PET-MAD-S 1.6 (machine-learned potential) predicts that a neutral Si monovacancy (VSi) (site 2 of 4) in rhombohedral ordered Ge₀.₂Si₀.₈ (space group R3̄m, #166) (in the germanium-rich limit, using a cell of 30 atoms) has an E_form of 3.92 eV.

Stillinger-Weber (force field) gives metacinnabar (mercury sulfide) a V/N of 25.1 Å³/atom. In the lab, it shows a volume of 25.05 Å³/atom (diffraction).

rev-vdW-DF2 predicts that W replacing Mo (WMo) in molybdenum trioxide-II (space group P2₁/m, #11) (1/8 substitution) has an a-axis length of 3.886 Å, a lattice parameter b of 3.711 Å, a c-axis length of 7.268 Å, an average nearest-neighbor distance at the 4-coordinate dopant site of 1.853 Å and a volumetric strain based on volume per atom of -0.105 %.

revPBE gives the trigonal ordered Ga₀.₅Al₀.₅P₀.₅Sb₀.₅(112̄0) surface (space group P3m1, #156) (8.3 Å slab) an ionization potential (IP) of 5.00 eV.

DFT-PBE predicts that the orthorhombic Al5 N1 P4(100) surface (space group Imm2, #44) (3.7 Å slab) has an ionization potential (IP) of 5.94 eV.

DFT (r2SCAN) predicts that Cl substituting for F (site 4 of 4) in GaAl2F9 (space group Cmmm) (1 in 18) has a calculated largest energy gap near the Fermi level of 5.375 eV and a calculated energy gap between occupied and unoccupied states of 5.375 eV.

SevenNet-0 (machine-learned potential) predicts that tetragonal Fe1 Mn1 Ni2 (space group P4/mmm, #123) has a V/N of 11.1 Å³/atom.

rev-vdW-DF2 predicts that an isolated sheet of monoclinic ordered W₀.₅Mo₀.₅SeTe (space group Pm, #6) (1 monolayer) has an ionization potential (IP) of 5.12 eV.